Calculated properties

* LiMoO2 (R-3m): r2SCAN+U theoretical bandgap energy 3.40 eV
* calcium cyanamide (R-3m): HSE06 theoretical bandgap energy 4.82 eV
* Eu3Dy2Si3 (C2/m): r²SCAN (remark: 4f levels left out) theoretical bandgap energy 0.00 eV
* PtSnSe3 (Pnma): HSE06 theoretical bandgap energy 0.00 eV
* ScS2 (C2/m): r2SCAN+rVV10 theoretical bandgap energy 0.83 eV
* LiMgHfNbO6 (R3): HSE06 theoretical bandgap energy 5.38 eV
* GeRu2O5 (Pmn21): r²SCAN theoretical bandgap energy 0.00 eV
* VCr3Ru4Pt3Be3 (Pmm2): r²SCAN theoretical bandgap energy 0.00 eV
* hexagonal barium zirconium selenide (P63/mmc): r2SCANh theoretical bandgap energy 0.24 eV
* MgSn2Sb2 (P-3m1): r2SCAN+rVV10 theoretical bandgap energy 0.00 eV
* Rb2LiNbO4 (Cmc21): HSE06 theoretical bandgap energy 5.50 eV
* ErRuO4 (P-1): HSE06 (remark: 4f levels left out) theoretical bandgap energy 1.88 eV
* Gd2PdAuSe5 (C2/m): r2SCAN+rVV10 theoretical bandgap energy 0.00 eV
* spinel CdGa2O4 (Fd-3m): r2SCANh theoretical bandgap energy 3.25 eV; vs experiment: band gap = 3.5 eV (powder, diffuse reflectance)
* NiAs-type cobalt monosulfide: HSE06 theoretical bandgap energy 0.00 eV
* TlCuFe2Se2S2 (I-4m2): HSE06 theoretical bandgap energy 1.35 eV
* Au2(O2)F6 (C2/m): r2SCAN+rVV10 theoretical bandgap energy 0.75 eV
* Pb3ZrO5 (P21/c): r2SCAN+rVV10 theoretical bandgap energy 1.81 eV
* KBaSbO4 (P4/nmm): r2SCAN+rVV10 theoretical bandgap energy 2.61 eV
* FeNb2O7 (P-1): r2SCAN+U+rVV10 theoretical bandgap energy 1.20 eV
* Au2Hf2O5 (Pmn21): r²SCAN theoretical bandgap energy 0.00 eV
* CoMn2O5 (P21): r2SCAN+U theoretical bandgap energy 0.53 eV
* copper(II) pyrovanadate (Fdd2): HSE06 theoretical bandgap energy 3.45 eV; vs experiment: band gap = 2.13 eV (powder, diffuse reflectance)
* CuZrO3 (P21/c): r²SCAN theoretical bandgap energy 1.32 eV
* FeScO3 (P63/mmc): r2SCAN+U theoretical bandgap energy 2.00 eV
* CrVF7 (P-1): r2SCAN+U+rVV10 theoretical bandgap energy 1.59 eV
* GaPO4 (Cmcm): r²SCAN theoretical bandgap energy 4.60 eV; vs experiment: GaPO4 (P3121): band gap = 7.1 eV
* BaCa2CuFe2O7 (P4/mmm): r2SCAN+U theoretical bandgap energy 0.16 eV
* Bi2WO7 (Fmm2): r2SCAN+rVV10 theoretical bandgap energy 0.00 eV
* RaBaSiO4 (Pnma): HSE06 theoretical bandgap energy 6.16 eV
* Mn5GeB2 (I4/mcm): r²SCAN theoretical bandgap energy 0.00 eV
* CrGa (Pnma): r²SCAN theoretical bandgap energy 0.00 eV